With PET-OMAD-S (machine-learned potential), we obtain for Ge2C (P3m1, trigonal) a mean atomic volume of 14.9 Å^3/atom.
Calculations on Sn2CO (R-3m, rhombohedral) with SevenNet-l3i5 (machine-learned potential) yield a C44 of 6.35 GPa and an isotropic Poisson ratio (VRH) of 0.435.
Calculations on CrMoC2 (R-3m, rhombohedral) with r2SCAN meta-GGA yield a magnetization M of 0.47 μ_B/atom.
Calculations on NiZnSn2 (P-3m1, trigonal) with PW91 yield a mean density of states in a window of roughly ±0.2 eV centred on E_F of 0.386 states/eV per atom and a Fermi velocity averaged over the Fermi surface of 8.867 10⁵ m/s.
Calculations on lithium hydride (Fm-3m, cubic) with GGA-PBEsol yield a bulk modulus B of 38 GPa. As measured, it has a bulk modulus of 34.8 GPa (polycrystal, 298 K, isothermal, 7Li isotope, Born-Mayer fit, static compression).
Calculations on KLiPb2Cl6 (P4/mmm, tetragonal) with HSE06@PBE yield a calculated band gap E_g of 2.03 eV.
With revPBE, we obtain for HfZrNbN3 (Imm2, orthorhombic) (+2.25% isotropic strain within the (100) plane) a mean atomic volume of 12.1 Å^3/atom.
Calculations on barium zirconate (Cmcm, orthorhombic) (in the SrZrO3 lattice) with GGA-PBEsol yield a calculated band gap E_g of 3.39 eV. Experimentally, unstrained BaZrO3 (cubic perovskite, Pm-3m) has a band gap of 5.33 eV.
Calculations on CdCu3O4 (Pm-3m, cubic) with GGA-PBE (remark: doubtful: it includes the strain energy of another functional's geometry) yield a formation enthalpy of -0.41 eV atom⁻¹.
Calculations on In4Ga4SSe7 (P3m1, trigonal) (+1.5% isotropic strain within the (0001) plane) with PBEsol+D3 (remark: doubtful: the gap is so narrow that the bands may be inverted) yield an electron effective mass of 0.08 m_0.
Calculations on hafnium titanate (P-421m, tetragonal) (under uniaxial strain of -0.5% in the [100] direction) with PET-OMAD-S (machine-learned potential) yield a mean atomic volume of 11.3 Å^3/atom.
Calculations on wadsleyite (magnesium orthosilicate) (under uniaxial strain of +1% in the [001] direction) with GGA-PBEsol yield a d_max from Mg to its first coordination shell of 2.145 Å and a mean strain normal to the load axis of -0.229 %.
Calculations on Heusler MnNi2Ge (Fm-3m, cubic) (under uniaxial strain of +3% in the [001] direction) with optB88-vdW yield a mean density of states in a window of roughly ±0.2 eV centred on E_F of 0.688 states/eV per atom, a Fermi velocity averaged over the Fermi surface of 3.859 10⁵ m/s, a spin polarisation in the vicinity of the Fermi level of -26.01 % and a maximum site-projected spin moment of 3.254 μB.
With PBE+U, we obtain for CoZnO2 (P3m1, trigonal) (ferromagnetic) a mean atomic volume of 12.4 Å^3/atom.
With GFN1-xTB (tight binding), we obtain for hcp copper a mean atomic volume of 14.0 Å^3/atom. Experiment gives Cu (Fm-3m) a volume of 11.81 Å³/atom (diffraction).
Calculations on Be10ZnCdO12 (P1, triclinic) (+2% isotropic strain within the (010) plane) with GGA-PBE yield a unit-cell parameter a of 5.497 Å, a length of lattice vector b of 5.344 Å, a c of 7.842 Å, a volumetric mass density of 3.825 g/cm^3, a nearest-neighbor distance averaged over all atoms of 1.680 Å and a minimum first-shell distance around Be of 1.582 Å.
With GLLB-SC, we obtain for InGaAl2P4 (Pm) a calculated band gap E_g of 2.54 eV.
Calculations on L12 Pd3Au with r2SCAN meta-GGA yield a mean density of states in a window of roughly ±0.2 eV centred on E_F of 1.158 states/eV per atom and a Fermi velocity averaged over the Fermi surface of 3.078 10⁵ m/s.
Calculations on copper(I) sulfide (Cmcm, orthorhombic) with WC (remark: doubtful: it relaxed to a cell whose proportions differ from the given one's by over 8%) yield a mean atomic volume of 15.3 Å^3/atom. Experiment gives Cu2S (P43212) a volume of 15.02 Å³/atom (diffraction).
With r2SCAN meta-GGA, we obtain for Zr3NbMo2N6 (Cm, monoclinic) (-0.5% isotropic strain within the (010) plane) a d_max from Mo to its first coordination shell of 2.367 Å and a lattice strain perpendicular to the (010) planes of 0.302 %.
With DFT-LDA, we obtain for La5AlO9 (P3m1) a mean atomic volume of 14.6 Å^3/atom.
With PET-MAD-S 1.6+D3(BJ) (machine-learned potential), we obtain for P4SeS5 (Cm, monoclinic) a mean atomic volume of 20.6 Å^3/atom.
Calculations on HfTiSi2O8 (I-4m2) (on the lattice of HfSnSi2O8) with GGA-PBEsol yield a nearest-neighbor distance averaged over all atoms of 1.722 Å and an average of the 8 shortest interatomic distances from the Ti site of 2.154 Å.
Calculations on PbSnSeTe (R3m, rhombohedral) (-3.6% isotropic strain within the (0001) plane) with PET-OMat-S (machine-learned potential) (remark: without LO-TO splitting) yield a highest phonon wavenumber at q = 0 (without LO–TO splitting) of 137 cm⁻¹.
With PET-OMat-S (machine-learned potential), we obtain for a nanosheet of NbWS4 (in-plane strain: +1.5%, biaxial) (remark: without LO-TO splitting) a highest phonon wavenumber at q = 0 (without LO–TO splitting) of 399 cm⁻¹.
With r²SCAN+D3(BJ), we obtain for H4MgZnO4 (C2/m, monoclinic) a bulk modulus B of 64 GPa.
Calculations on Na2LiF3 (P-3m1, trigonal) (+2% isotropic strain within the (0001) plane) with RPBE yield a calculated band gap E_g of 6.31 eV.
Calculations on Re4S4SeTe3 (Pm, monoclinic) with optB88-vdW (remark: doubtful: it includes the strain energy of another functional's geometry) yield a formation enthalpy of -0.19 eV atom⁻¹.
With GGA-PBEsol, we obtain for ScAl3B2N6 (Cm, monoclinic) (in the YAl3B2N6 lattice) a nearest-neighbor distance averaged over all atoms of 1.689 Å and an average of the 5 shortest interatomic distances from the Sc site of 2.214 Å.
With rVV10, we obtain for zinc tungstate (I41/a, tetragonal) a nearest-neighbor distance averaged over all atoms of 1.863 Å, a unit-cell parameter a of 4.865 Å and a minimum nearest-neighbour distance for W of 1.824 Å.
With PET-OMAD-S (machine-learned potential), we obtain for In2Ga3AlP6 (Cm) a lowest Γ-point phonon frequency excluding acoustic modes (imaginary reported as negative) of 52.96 cm⁻¹.
Calculations on Ga2AlP3 (P3m1, trigonal) with PET-OMAD-S+D3(BJ) (machine-learned potential) yield a mean atomic volume of 19.7 Å^3/atom.